First-principles data

- Co<sub>3</sub>TaNb<sub>2</sub> (Cm): PET-OMat-S (machine-learned potential) (remark: without LO-TO splitting) highest phonon wavenumber at q = 0 (without LO–TO splitting) 257 cm-1
- HfZrS4 (I-4m2): PBE G<sub>VRH</sub> 23.52 GPa, aggregate Young's modulus Y (VRH) 61.55 GPa, elastic tensor component C<sub>11</sub> 198.9 GPa, elastic tensor component C<sub>12</sub> 38.46 GPa, elastic tensor component C<sub>13</sub> 23.76 GPa
- BaHg2Si2Se7 (Pc), +3% biaxial strain in the (001) plane, other dimensions held: PBE (remark: doubtful) hole effective mass (harmonic mean over directions) 1.096 m₀
- LiLaBi2O7 (I-4m2), +3.6% shear strain between [100] and [001]: LDA average nearest-neighbor distance 2.116 Å, shortest La nearest-neighbour distance 2.577 Å, maximum first-shell La–neighbour separation r<sub>max</sub> 2.869 Å
- Al2SeS (P-6m2): PBE+D4 (remark: without LO-TO splitting) highest phonon wavenumber at q = 0 (without LO–TO splitting) 484 cm-1
- ordered WSe<sub>1.5</sub>Te<sub>0.5</sub> (P3m1), ordered, space group P3m1, 24% unlike pairs: rev-vdW-DF2 mean atomic volume 21.7 A^3/atom
- Sr2CaHf2O7 (I4mm): vdW-DF-cx theoretical minimum direct band gap 3.805 eV
- L11 CuNi (R-3m), under 1.5 GPa: PET-OMat-S (machine-learned potential) mean atomic volume 11.1 A^3/atom
- NiCoPd<sub>2</sub> (Fm-3m), under 6 GPa: PBEsol mean atomic volume 12.5 A^3/atom
- GaSb (R-3m), at 2 GPa: LDA density of states within about 0.2 eV of the Fermi energy 0.519 states/eV per atom, avg. Fermi velocity v<sub>F</sub> 12.57 10⁵ m/s
- MnSiO4 (Cmmm): PET-OMat-S (machine-learned potential) (remark: not the ground state) G<sub>VRH</sub> 123.1 GPa, aggregate Young's modulus Y (VRH) 314.9 GPa, Poisson's ratio ν<sub>H</sub> in the Hill approximation 0.279, speed of sound (longitudinal, polycrystalline) 9.333 km/s, polycrystalline transverse sound velocity 5.170 km/s, elastic Debye temperature θ<sub>D</sub> 829.5 K
- Ag<sub>2</sub>I<sub>3</sub> (R-3c): PBEsol frequency of the lowest Γ-point optical mode (negative values denote imaginary frequencies) 28.29 cm-1
- TaNbP2 (Pmc21): PET-OMat-S (machine-learned potential) mean atomic volume 18.5 A^3/atom
- ZrHf<sub>4</sub>CN<sub>4</sub> (R3m): PBEsol (remark: doubtful: it includes the strain energy of another functional's geometry) heat of formation -1.88 eV per atom
- AlTi<sub>2</sub>N<sub>3</sub> (C2/m): PW91 density of states within about 0.4 eV of the Fermi energy 0.276 states/eV per atom
- zinc-blende GaAs (F-43m), uniaxial strain ∥ [111]: +2%: PBEsol (remark: without LO-TO splitting) highest phonon wavenumber at q = 0 (without LO–TO splitting) 261 cm-1 [lab value: unstrained GaAs (F-43m): highest zone-centre phonon 267.5 cm⁻¹ (zone-centre TO phonon)]
- post-perovskite Ga<sub>2</sub>O<sub>3</sub>: PBEsol theoretical E<sub>g</sub> 1.44 eV [lab value: Ga2O3 (β, monoclinic): band gap 4.8 eV (approximate)]
- InYN<sub>2</sub> (P2<sub>1</sub>/m), +3% (010) biaxial strain: SevenNet-0+D3(BJ) (machine-learned potential) mean atomic volume 14.2 A^3/atom
- Al<sub>5</sub>Sb<sub>4</sub>Bi (I-4m2): PBE (remark: without LO-TO splitting) highest phonon wavenumber at q = 0 (without LO–TO splitting) 323 cm-1
- Tl<sub>3</sub>FeY<sub>10</sub> (P6<sub>3</sub>/mmc): PBE largest on-site spin moment 0.000 μ_B
- GeSiN2O (P21), +1.5% biaxial strain in the (010) plane: PBEsol frequency of the lowest Γ-point optical mode (negative values denote imaginary frequencies) 157.5 cm-1, relative permittivity ε<sub>r</sub> (electronic contribution, averaged over directions) 3.706, n<sub>avg</sub> (long-wavelength limit, mean over directions) 1.925
- Al<sub>6</sub>Mg<sub>4</sub>O<sub>12</sub>S (I-43m): PBE heat of formation -2.84 eV per atom
- 3R-AlCuO<sub>2</sub>, +1.6% (0001) biaxial strain: PBEsol static dielectric constant 9.5 [lab value: unstrained AlCuO2 (R-3m): static permittivity 5.5 (single crystal, along c, polarized infrared reflectance)]
- Ga<sub>3</sub>P<sub>2</sub>As (P3m1), under 8 GPa: PBEsol static dielectric constant 12.4
- In<sub>2</sub>NAs (R3m): PBEsol heat of formation 0.12 eV per atom
- Tm2Ni7AsP3 (Pmn21): PBE heat of formation -0.82 eV per atom
- ordered Al<sub>1.5</sub>Ga<sub>0.5</sub>S<sub>3</sub> (R3): PBE mean atomic volume 17.8 A^3/atom
- Sn3GeS2Se6 (P-3m1), +1.6% biaxial strain in the (0001) plane, other dimensions held: LDA strain-induced change in total energy 5.593 meV per atom, mean in-plane normal stress in the tension-positive convention 2.328 GPa
- ordered PdGe<sub>0.25</sub>Si<sub>0.75</sub> (Pm): r²SCAN heat of formation -0.49 eV per atom
- HgPbSe<sub>2</sub> (R-3m): PBE heat of formation -0.28 eV per atom
- Ti<sub>6</sub>HfC<sub>7</sub> (R-3m), -4.5% (0001) biaxial strain: PET-OMat-S (machine-learned potential) mean atomic volume 9.9 A^3/atom
- B<sub>2</sub>NP (P3m1): GFN1-xTB (tight binding) (remark: without LO-TO splitting) highest phonon wavenumber at q = 0 (without LO–TO splitting) 938 cm-1